DFT results

We ran DFT (PBE) on Fe$_2$Ru in Fmmm and found that its formation energy is 0.2 eV per atom.

We ran DFT (PBEsol) on Y2ScInN4 in R-3m and found that its formation energy is -1.4 eV per atom.

Measurements on In2O3 (Ia-3) find a formation enthalpy of -925.8 kJ/mol (298 K, Kubaschewski thermochemical tables). We ran BLYP on Rh2O3(II)-type In$_2$O$_3$ (remark: doubtful: it includes the strain energy of another functional's geometry) and found that its formation energy is -1.4 eV per atom.

We ran DFT-LDA on Al$_2$NiPt in I4/mmm (remark: doubtful: it includes the strain energy of another functional's geometry) and found that its formation energy is -0.8 eV per atom.